Q: What does r²SCAN give for orthorhombic tungsten molybdenum oxide (W2MoO9) [Cmmm]?
A: The reciprocal of the direction-averaged inverse hole effective mass is 1.888 mₑ.

Q: What does SCAN give for a 2D sheet of GeSc2Te4?
A: The valence band maximum below the vacuum level is 5.49 eV.

Task: estimate the GGA-PBEsol result for cubic lead lutetium niobium oxide (Pb2LuNbO6) [Fm-3m].
Answer: volume 14.1 Å3/atom

Task: estimate the rev-vdW-DF2 result for tetragonal bismuth manganese oxide (BiMnO3) [P4mm] (remark: doubtful).
Answer: D(E) averaged from about 0.2 eV below to about 0.2 eV above E_F 0.208 states/eV per atom

Task: estimate the GGA-PBEsol result for polar orthorhombic ZrO2 (-1.5% (001) biaxial strain, out-of-plane dimension fixed).
Answer: mean nearest-neighbor separation 2.052 angstrom, shortest bond length from Zr to its first coordination sphere 2.021 angstrom and maximum first-shell Zr–neighbour separation r_max 2.219 angstrom

Task: estimate the r²SCAN result for tetragonal strontium titanium vanadium oxide (Sr2TiVO6) [P4/mmm] ([100], [001] shear strain component = +2.25%).
Answer: calculated band gap 0.00 eV

Task: estimate the GGA-PBE result for trigonal yttrium lutetium scandium oxide (Y2LuScO6) [P3m1] (P3m1 ordering, 20% unlike pairs).
Answer: calculated band gap 3.63 eV

Q: What does PBE+D4 give for rock-salt LaSb [Fm-3m]?
A: The incompressibility is 57 GPa.
Measurements on it find a bulk modulus of 71.5 GPa.

Task: estimate the GGA-PBE result for rhombohedral GeTe (+1.5% (0001) biaxial strain).
Answer: volume 28.6 Å3/atom
In experiments on unstrained GeTe (Fm-3m), the volume is 27.27 Å³/atom (diffraction).

Task: estimate the LDA result for hexagonal tantalum molybdenum telluride (TaMoTe4) [P-6m2].
Answer: E_form -0.33 eV per atom

Q: What does PET-OMAD-S (machine-learned potential) give for orthorhombic tantalum niobium phosphide (TaNbP2) [Imm2] (+3% (001) biaxial strain)?
A: The volume is 16.0 Å3/atom.

Q: What does PET-OMAD-S (machine-learned potential) give for tetragonal MgLi6Zn intermetallic [P4/mmm]?
A: The wavenumber of the lowest-lying optical phonon at the Brillouin zone centre (negative if imaginary) is 45.35 1/cm.

Q: What does PET-OMat-S (machine-learned potential) give for cubic HfScAuGa intermetallic [F-43m]?
A: The modulus of rigidity (Hill average) is 20.60 GPa, the isotropic Young's modulus in the Voigt–Reuss–Hill (VRH) scheme is 58.04 GPa, the C11 is 112.6 GPa, the C12 is 102.4 GPa, the C44 is 47.03 GPa and the Poisson's ratio (Voigt–Reuss–Hill average) is 0.409.

Task: estimate the GGA-PBEsol result for trigonal Ga2InN2Sb [P3m1].
Answer: E_form -0.26 eV per atom

Q: What does PBE0@PBE give for trigonal Cd3S2Se [P3m1] (+0.75% (0001) biaxial strain)?
A: The calculated minimum direct band gap is 2.204 eV.

Q: What does GGA-PBE give for Fe3Co [R-3m] (+1% uniaxial strain along [11-20])?
A: The unit cell dimension c is 24.20 angstrom, the theoretical density is 8.671 g/cm^3, the mean nearest-neighbor separation is 2.466 angstrom, the shortest bond length from Co to its first coordination sphere is 2.484 angstrom, the maximum first-shell Co–neighbour separation r_max is 2.508 angstrom and the average Poisson strain is -0.213 %.

Task: estimate the GGA-PBEsol result for cubic beryllium zinc selenide (Be3ZnSe4) [P-43m].
Answer: E_form -0.75 eV per atom

Task: estimate the rVV10 result for MoO3-II (+0.8% strain applied along the [010] axis).
Answer: volume 12.9 Å3/atom
Experiment gives unstrained MoO3 (Pnma) a volume of 12.69 Å³/atom (diffraction).

Task: estimate the rVV10 result for trigonal MgGe2PbO5 [P3m1] (under 1 GPa pressure).
Answer: volume change -2.647 %

Task: estimate the MACE-MPA-0 (machine-learned potential) result for cubic Be4TeSe7 [F-43m].
Answer: volume 24.7 Å3/atom

Q: What does GGA-PBEsol give for rhombohedral SiGe [R-3m] (-1% strain applied along the [11-20] axis)?
A: The volume is 21.4 Å3/atom.

Task: estimate the GGA-PBE result for Al4TeSeP2 [Fmm2].
Answer: E_form -0.17 eV per atom

Task: estimate the LDA result for rhombohedral cadmium manganese sulfide (CdMnS2) [R3m] (remark: not the ground state; doubtful: the gap is so narrow that the bands may be inverted).
Answer: electron band mass 0.06 mₑ

Q: What does LDA give for monoclinic zirconium titanium oxide (ZrTi3O8) [P2] (remark: doubtful: it includes the strain energy of another functional's geometry)?
A: The E_form is -3.52 eV per atom.